Computed values

We ran r2SCAN+U on Mg2Mn3O8 [R-3m] and found that its volume per atom is 10 Å3/atom.
When Cu₂SiTe₂Se [Cmc2₁, #36] is calculated with r²SCAN, the volume per atom is 24 Å3/atom.
When Co₃Mn₂Si [Cmmm, #65] is calculated with r²SCAN, the volume per atom is 11 Å3/atom.
We ran r2SCAN+rVV10 on Cd₃Se₂S [Cc, #9] and found that its volume per atom is 27 Å3/atom.
When K2ZnO2 [Ibam] is calculated with r²SCAN, the volume per atom is 17 Å3/atom.
We ran r²SCAN on ZrPa [Pmmn, #59] and found that its volume per atom is 24 Å3/atom.
When MnNiCuO₄ [Imma, #74] is calculated with r2SCANh, the volume per atom is 10 Å3/atom.
In the lab, ScKS2 (R-3m) shows a volume of 22.76 Å³/atom (292 K, diffraction). When ScKS₂ [P6₃/mmc, #194] is calculated with r2SCAN+rVV10, the volume per atom is 23 Å3/atom.